MACE-MPA-0 (machine-learned potential) run on tetragonal ordered SrTi₀.₅Zr₀.₅S₃ (P4/mmm) finished: min. optical phonon freq. at Γ (imag. as negative) = -132.7 1/cm
rigid-ion Morse (force field) run on tetragonal ordered Zr₀.₅Ti₀.₅O₂ (I4̄m2), -3% (001) biaxial strain, out-of-plane dimension fixed (remark: without LO-TO splitting) finished: ω_max(Γ) = 1094 1/cm; vs lab value: unstrained Zr0.5Ti0.5O2 (alloy, Pbcn): highest zone-centre phonon 799 cm⁻¹ (Raman spectroscopy)
rev-vdW-DF2 run on tetragonal Pb₃SnO₄ (P4mm) finished: average volume per atom = 19.9 Å³/atom
DFT-r2SCAN run on monoclinic ordered IrGe₀.₅Si₀.₅ (P2₁/m) finished: density of electronic states g(E) within roughly 0.2 eV on either side of the Fermi level = 0.482 states/eV per atom
DFT-PBE run on orthorhombic NbTi₂Si₆ (C222) finished: mass per unit volume = 4.587 g/cm³, ⟨dNN⟩ = 2.573 Å, length of lattice vector a = 4.765 Å, unit cell dimension b = 8.224 Å, c = 6.599 Å, average Ti-site bond length (10 nearest neighbors) = 2.686 Å
DFT-r2SCAN run on monoclinic CoFe (C2/m) finished: density of electronic states g(E) within roughly 0.2 eV on either side of the Fermi level = 0.503 states/eV per atom, degree of spin polarisation around EF = -48.66 %, maximum atom-resolved spin moment = 2.958 μB; vs lab value: Fe0.5Co0.5 (B2, Pm-3m): ordered moment 3 μB (for Fe, ordered alloy, approximate value, polarised neutron diffraction)
PET-OMat-S (machine-learned potential) run on Y2AlN3 (I4/mmm) finished: bulk elastic modulus = 142 GPa
GW (G0W0@PBE) run on orthorhombic ordered Sn₀.₅Ge₀.₅O₂ (Cmmm), uniaxially strained by +1.2% along [010] finished: computed electronic band gap = 2.62 eV